PdNiF6 [#148] by r2SCAN+rVV10 -> magnetic moment 0.25 μB/atom [measured: saturation moment per atom 0.177 μB (LiSbF6 type, 4.2 K, magnetization vs 1/H)]
rock-salt ZrN [Fm-3m], -1.2% uniaxial strain along [001] by PET-OMat-S (machine-learned potential) -> volume 12.0 Å³/atom [measured: unstrained ZrN (Fm-3m): volume 11.99 Å³/atom (diffraction)]